CrCo2Ni2 in No. 12 | DFT-LDA (remark: doubtful) | magnetization M: 0.42 μ_B/atom
Mg2Zn2S3Te in No. 38, at a pressure of 3 GPa | HSE06 hybrid DFT | atomic volume: 22.5 Å³ per atom
niobium trialuminide (NbAl3) in No. 194 | HSE06 hybrid DFT | atomic volume: 15.8 Å³ per atom
w-BN in P63mc | r²SCAN+D4 | lowest optical-branch frequency at the BZ center (negative for an imaginary mode): 488.1 cm^-1 | relative permittivity εr (electronic contribution, averaged over directions): 4.457 | polarization-averaged long-wavelength refractive index: 2.111 | optical birefringence (extraordinary minus ordinary): 0.036; vs measured: BN (4-coordinated): refractive index = 2.117 (at 589 nm); BN (F-43m): electronic permittivity = 4.5; BN (hexagonal layered (hBN), P63/mmc): size of the birefringence = 0.9 (single crystal, at 250 nm, optically negative, imaging spectroscopic ellipsometry)
AgCuCdSnSeS3 in P1, -1.5% biaxial strain in the (010) plane | r2SCAN meta-GGA (remark: without LO-TO splitting) | highest phonon wavenumber at q = 0 (without LO–TO splitting): 322 cm^-1
VRuCoSi3 in R3m | HISS | average DOS within approximately ±0.2 eV of the Fermi level: 0.330 states/eV per atom
AgSn in Amm2 | HSE06 hybrid DFT | average DOS within approximately ±0.2 eV of the Fermi level: 0.302 states/eV per atom
In2Ga2AsP3 in R3m, at 2 GPa | WC | computed band gap: 0.00 eV